First-principles data

Crystal  Space group  System  Functional  Remark  Result  measured
CaSc3N  Pm-3m  -  PET-OMat-S (machine-learned potential)  without LO-TO splitting  highest phonon wavenumber at q = 0 (without LO–TO splitting) 277 1/cm  -
InGa3As3P  Pm  -  PET-OMat-S (machine-learned potential)  -  E$_{form}$ -0.31 eV atom⁻¹  -
Cd$_{4}$SSe$_{3}$  Pmmm  -  LDA  -  electronic density of states near the Fermi level (within about 0.2 eV) 0.298 states/eV per atom  -
W$_{4}$Si$_{3}$Ge$_{5}$  Imm2  at 10 GPa  HISS+SOC  -  computed band-gap energy 0.00 eV  -
CaPd$_{3}$Ge  P4mm  -  vdW-DF3-opt1  -  computed band-gap energy 0.00 eV  -
AsSeCl  P2$_{1}$/m  -  rVV10  -  electron effective mass 0.28 m_0  -
Sr2ZnIn3  Cm  -  r²SCAN  -  λ 0.302; 300 K electron mean free path 9.038 nm  -
alpha-O  C2/m  at 4.5 GPa  HSE06+D3  without LO-TO splitting  highest phonon wavenumber at q = 0 (without LO–TO splitting) 1751 1/cm  -
cesium tin bromide  I4/mcm  -  r²SCAN  without LO-TO splitting  highest phonon wavenumber at q = 0 (without LO–TO splitting) 152 1/cm  -
ZrAgCu  P$\bar{6}$m2  -  LDA  -  electronic density of states near the Fermi level (within about 0.2 eV) 0.629 states/eV per atom; mean Fermi velocity ⟨v$_{F}$⟩ 4.835 10⁵ m/s  -
CsNaHgO$_{2}$  I4mm  -  LDA  -  computed band-gap energy 1.59 eV  -
PdNiGe  P4/nmm  uniaxially strained by +0.5% along [110]  r²SCAN  without LO-TO splitting  highest phonon wavenumber at q = 0 (without LO–TO splitting) 291 1/cm  -
MgBe$_{2}$HgTe$_{4}$  P$\bar{4}$2m  -  SCAN+rVV10  -  E$_{form}$ -0.44 eV atom⁻¹  -
L21 TiCo$_{2}$Al  -  (001) in-plane biaxial strain of +1.2%  r²SCAN  -  magnetization M 0.25 μB/atom  unstrained TiCo2Al (L2_1 Heusler, Fm-3m): saturation moment per atom = 0.185 μB
PtZn$_{2}$  P$\bar{3}$m1  -  HISS  without LO-TO splitting  highest phonon wavenumber at q = 0 (without LO–TO splitting) 197 1/cm  -
PtNiO4  P2/m  -  HSE06+D3(BJ)  -  computed band-gap energy 1.79 eV  -
HfTiCu$_{4}$In$_{2}$  P4/mmm  -  PET-OMat-S (machine-learned potential)  -  bulk modulus B 117 GPa  -
gray arsenic  -  ε = -3% along [11$\bar{2}$0], all other strain components zero  LDA (VWN)  -  electronic density of states near the Fermi level (within about 0.2 eV) 0.134 states/eV per atom  -
PdPtAuCu2  Cm  -  PET-OMat-S (machine-learned potential)  without LO-TO splitting  highest phonon wavenumber at q = 0 (without LO–TO splitting) 196 1/cm  -
ZrAuGa  F$\bar{4}$3m  uniaxially strained by +0.75% along [001]  HSE  -  computed minimum direct band gap 0.988 eV  -
InGaAlN3  Cm  -  PET-OMAD-S (machine-learned potential)  -  Hill shear modulus 81.09 GPa; Hill-averaged Young's modulus 209.4 GPa; polycrystalline Poisson's ratio ν (Hill average) 0.291; empirically predicted hardness H$_{V}$ 12.24 GPa; v$_{L}$ (polycrystal) 6.942 km s⁻¹; polycrystalline transverse sound velocity 3.768 km s⁻¹  -
Mg$_{2}$Zn$_{3}$S$_{4}$Se  R3m  -  HSE  -  volume 21.7 Å³ per atom  -
A15 Mo$_{3}$Al  Pm$\bar{3}$n  -  r²SCAN  -  E$_{form}$ -0.26 eV atom⁻¹  -
zinc molybdate  I4$_{1}$/a  at 12 GPa  GGA-PBEsol  -  computed minimum direct band gap 1.473 eV  ZnMoO4 (P2/c): optical gap = 3.17 eV (at an unstated temperature, by optical absorption, on a powder of microcrystals)
TaVTi$_{4}$Ga$_{2}$  I4/mmm  -  r²SCAN  -  E$_{form}$ -0.29 eV atom⁻¹  -
AgAl$_{5}$  C2/m  at the lattice parameters of NiAl$_{5}$  HSE  -  computed band-gap energy 0.00 eV  -
Sc$_{3}$In$_{2}$Ga  P4/mmm  -  r²SCAN+D3(BJ)-ATM+SOC  -  volume 20.7 Å³ per atom  -
GaAlO$_{2}$  R$\bar{3}$m  uniaxially strained by +2.4% along [1$\bar{1}$00]  mBEEF  -  volume 10.5 Å³ per atom  -
tin sesquiselenide  C2/m  -  HSE  -  electronic density of states near the Fermi level (within about 0.4 eV) 0.395 states/eV per atom  -
HfCuGa2  P4/mmm  -  BLYP  -  electronic density of states near the Fermi level (within about 0.2 eV) 0.343 states/eV per atom; mean Fermi velocity ⟨v$_{F}$⟩ 6.633 10⁵ m/s  -
AlSiP  R3m  +0.75% biaxial strain in the (11-20) plane  GGA-PBEsol  -  volume 20.6 Å³ per atom  -
IrCoZnGa  F$\bar{4}$3m  -  MACE-MPA-0 (machine-learned potential)  -  v$_{L}$ (polycrystal) 4.814 km s⁻¹; polycrystalline transverse sound velocity 2.364 km s⁻¹; elastic Debye temperature θ$_{D}$ 334.4 K  -